With EAM (force field), we obtain for intermetallic MgZrCo<sub>2</sub> (Fm-3m, No. 225) (remark: without LO-TO splitting) a top optical phonon of 354 cm-1.
Calculations on Nb6Cu7 (R-3m) with DFT (PBEsol) (remark: without LO-TO splitting) yield a top optical phonon of 316 cm-1.
With rev-vdW-DF2, we obtain for the tungsten arsenide WAs<sub>2</sub> (I4/mcm, No. 140) (remark: without LO-TO splitting) a top optical phonon of 246 cm-1.
In experiments on CBrN (Pmmn), the highest zone-centre phonon is 2190 cm⁻¹ (polycrystal, 78 K, Raman). Calculations on CBrN (I4mm, No. 107) with rVV10 (remark: without LO-TO splitting) yield a top optical phonon of 2160 cm-1.
With SevenNet-0 (machine-learned potential), we obtain for the lithium lutetium niobium oxide LiLu<sub>2</sub>NbO<sub>6</sub> (P2<sub>1</sub>/c, No. 14) (remark: without LO-TO splitting) a top optical phonon of 693 cm-1.
Calculations on MgCdZn4O6 (P3) with MACE-MPA-0 (machine-learned potential) (remark: without LO-TO splitting) yield a top optical phonon of 529 cm-1.
Calculations on ordered Mg<sub>0.5</sub>Zn<sub>0.5</sub>Se<sub>0.875</sub>Te<sub>0.125</sub> (P3m1, No. 156) with PET-OMat-S (machine-learned potential) (remark: without LO-TO splitting) yield a top optical phonon of 327 cm-1.
Calculations on intermetallic Mn<sub>3</sub>Co<sub>5</sub>Pd<sub>2</sub> (P3m1, No. 156) with PET-OMat-S (machine-learned potential) (remark: without LO-TO splitting) yield a top optical phonon of 277 cm-1.
With DFT (PBEsol), we obtain for intermetallic NbZrInAl (P4mm, No. 99) (remark: without LO-TO splitting) a top optical phonon of 329 cm-1.
With DFT (PBEsol), we obtain for the strontium aluminum sulfide SrAl<sub>2</sub>S<sub>4</sub> (I422, No. 97) (remark: without LO-TO splitting) a top optical phonon of 506 cm-1.
Calculations on intermetallic TaAg<sub>3</sub>Al<sub>2</sub> (P6<sub>3</sub>/mmc, No. 194) with EAM (force field) (remark: doubtful: it relaxed to a cell whose proportions differ from the given one's by over 8%; without LO-TO splitting) yield a top optical phonon of 243 cm-1.
With PET-OMAD-S (machine-learned potential), we obtain for Ba<sub>2</sub>Au<sub>3</sub>Se<sub>2</sub>Te<sub>2</sub> (I4/mmm, No. 139) (remark: without LO-TO splitting) a top optical phonon of 198 cm-1.
Measurements on unstrained SiP2O7 (cubic, Pa-3) find a highest zone-centre phonon of 1234 cm⁻¹ (polycrystal, Ag mode, Raman spectroscopy). Calculations on SiP<sub>2</sub>O<sub>7</sub> (P6<sub>3</sub>/m, No. 176) (under biaxial strain of +2% in the (0001) plane) with DFT (PBEsol) (remark: without LO-TO splitting) yield a top optical phonon of 1255 cm-1.
Calculations on intermetallic MnNi<sub>6</sub>Zn (P4/mmm, No. 123) with SevenNet-l3i5 (machine-learned potential) (remark: without LO-TO splitting) yield a top optical phonon of 257 cm-1.
With PET-OMAD-S (machine-learned potential), we obtain for CsCuAs (C2/m) (remark: without LO-TO splitting) a top optical phonon of 308 cm-1.
Calculations on ScBi3Al2O9 (C2/m) with MACE-MPA-0 (machine-learned potential) (remark: without LO-TO splitting) yield a top optical phonon of 736 cm-1.